A 2D sheet of GeSb2Se4 (+1% uniaxial strain in its plane, at right angles to a shortest lattice vector) was studied in RPBE (remark: doubtful), where its electron affinity equals 4.66 eV. Within DFT-PBE, VHfTaC3 (space group P3m1, #156) is found to have a volume of 11.0 Å³ per atom. ordered Ge0.25Si0.75 (space group Pmc21, #26) (+2.25% shear strain between [001] and [100]) was studied in WC (remark: doubtful: the gap is so narrow that the bands may be crossed or inverted), where its computed band gap equals 0.13 eV. Hf2Ge (space group I4/mcm, #140) (-1.5% biaxial strain in the (100) plane) was studied in DFT-r2SCAN, where its lattice constant c equals 5.190 Å, its density equals 12.72 g/cm³, its mean distance to the nearest neighbour equals 2.729 Å, its shortest distance from Ge to its first shell of neighbours equals 2.595 Å, its longest distance from Ge to its first shell of neighbours equals 2.815 Å and its strain normal to the (100) plane equals 0.903 %. Measurements on unstrained Hf2Ge (I4/mcm) find a = 6.596, c = 5.291 Å (polycrystal, X-ray powder diffraction). β-Si3N4 (space group P63/m, #176) (started as P63) was studied in non-SCC DFTB (tight binding), where its shear modulus (Hill average) equals 106.3 GPa, its Young's modulus (Hill average) equals 286.6 GPa, its elastic constant C11 equals 457.5 GPa, its elastic constant C12 equals 275.1 GPa, its elastic constant C13 equals 188.5 GPa and its elastic constant C33 equals 622.8 GPa. Experiment gives it a shear modulus of 120 GPa (β, ceramic, sintered with 2 wt% Al2O3 and 6 wt% Y2O3, over 99.5% dense), a Young's modulus of 310 GPa (β, ceramic, isotropic polycrystal), a C11 of 433 GPa (single crystal, Brillouin scattering), a C12 of 195 GPa (β, single crystal), a C13 of 120 GPa (β) and a C33 of 600 GPa (β). Within DFT-PBEsol, ordered PbZr0.5Ti0.5O3 (space group Amm2, #38) (remark: without LO-TO splitting) is found to have a highest zone-center phonon of 788 cm⁻¹. Within MACE-MPA-0 (machine-learned potential), ordered AlP0.75As0.25 (space group Cm, #8) (-1.2% uniaxial strain along [010]) is found to have an energy relative to the unstrained cell of 1.122 meV/atom and a uniaxial stress, positive in tension of -1.409 GPa. Within PET-MAD-S 1.6 (machine-learned potential), Ga2NP (space group P3m1, #156) is found to have a lowest optical phonon at the zone centre (negative if imaginary) of 101.9 cm⁻¹. Within GW (G₀W₀@PBE), cubic SrTiO3 (space group Pm-3m, #221) (-1.5% uniaxial strain along [001]) is found to have a computed smallest direct gap of 3.661 eV. As measured, unstrained SrTiO3 (Pm-3m) has a smallest direct gap of 3.74 eV (photoelectrolysis quantum efficiency). CdSiNCl (space group P3m1) was studied in LAK, where its density of states within about 0.2 eV of the Fermi level equals 0.259 states/eV per atom. ordered Cd0.5Zn0.5Se (space group R3m, #160) (+2% biaxial strain in the (0001) plane) was studied in vdW-DF-cx, where its lowest optical phonon at the zone centre (negative if imaginary) equals 42.61 cm⁻¹. Co4InZn (space group P-6m2, #187) was studied in PET-OMat-S (machine-learned potential), where its volume equals 13.1 Å³ per atom. Within PBE+U, GdAu4Al8Si (space group I4/mmm) is found to have a largest spin moment on one atom of 6.920 μB. Within DFT (LDA), TiCuAl4 (space group Amm2, #38) (-0.5% biaxial strain in the (001) plane) is found to have a density of states within about 0.2 eV of the Fermi level of 0.340 states/eV per atom. ordered Hf0.75Ti0.25O2 (space group Amm2, #38) was studied in DFT-r2SCAN (remark: doubtful), where its hole mass (harmonic mean over directions) equals 1.481 m_e. CuAu-ordered Ga0.5Al0.5As (+2% biaxial strain in the (001) plane, other dimensions held) was studied in DFT-PBE (remark: without LO-TO splitting), where its highest zone-center phonon equals 342 cm⁻¹. Sr2SnS4 (space group Ama2, #40) (-2% uniaxial strain along [100]) was studied in DFT-r2SCAN, where its electron effective mass equals 0.48 electron masses. A 2D sheet of ZrCl was studied in PET-OMAD-S (machine-learned potential), where its lowest optical phonon at the zone centre (negative if imaginary) equals 83.60 cm⁻¹. Ru2PtNiSi4 (space group Pm, #6) was studied in PET-OMat-S (machine-learned potential), where its bulk modulus equals 186 GPa. A 2D sheet of CrTe2 was studied in DFT-PBE (remark: not the ground state), where its density of states within about 0.2 eV of the Fermi level equals 0.547 states/eV per atom, its spin polarisation near the Fermi level equals 64.33 % and its largest spin moment on one atom equals 2.889 μB. Al3PAsSb (space group P3m1, #156) was studied in PET-MAD-S 1.6 (machine-learned potential), where its volume equals 24.2 Å³ per atom. α-Ta2C (space group P-3m1) (-2.4% biaxial strain in the (0001) plane) was studied in DFT-PBEsol (remark: without LO-TO splitting), where its highest zone-center phonon equals 698 cm⁻¹. Within DFT-PBE, TaWCo6 (space group P-6m2) (spins ferromagnetic) is found to have a volume of 11.8 Å³ per atom. Ge2Si9C (space group P3m1) was studied in DFT-PBEsol, where its volume equals 19.0 Å³ per atom. SrCaMn2Bi4 (space group P4mm) (-1.2% uniaxial strain along [100]) was studied in DFT-PBE (remark: not the ground state), where its lattice constant c equals 11.01 Å, its density equals 7.736 g/cm³, its mean distance to the nearest neighbour equals 3.084 Å, its shortest distance from Mn to its first shell of neighbours equals 2.832 Å, its longest distance from Mn to its first shell of neighbours equals 2.846 Å and its mean transverse strain equals 0.421 %. Within MACE-MPA-0 (machine-learned potential), Cu2MnPtS4 (space group I-42m) is found to have a volume of 18.6 Å³ per atom. Within DFT (LDA), baddeleyite-type HfO2 is found to have a computed smallest direct gap of 4.016 eV. Measurements on it find a smallest direct gap of 5.61 eV (monoclinic, powder, 300 K, diffuse reflectance). Within DFT-r2SCAN, CdS (space group P63mc, #186) is found to have a computed band gap of 1.60 eV. Measurements on CdS (sphalerite, F-43m) find a band gap of 2.42 eV (298 K). Within DFT-PBEsol, AlTaO4 (space group Cmmm, #65) is found to have a volume of 10.4 Å³ per atom. In the lab, AlTaO4 (C2/m) shows a volume of 11.73 Å³/atom (diffraction). ordered K0.5Rb0.5Au (space group Fm-3m, #225) was studied in DFT-PBEsol, where its volume equals 29.0 Å³ per atom. Within DFT-PBEsol, Au4InBi (space group R3, #146) (-3% uniaxial strain along [0001]) is found to have a uniaxial stress, positive in tension of -2.000 GPa. Within DFT-PBE, LaAuCdCu (space group F-43m, #216) (at 4 GPa) is found to have a density of states within about 0.2 eV of the Fermi level of 0.858 states/eV per atom and a mean Fermi velocity of 4.615 10⁵ m/s.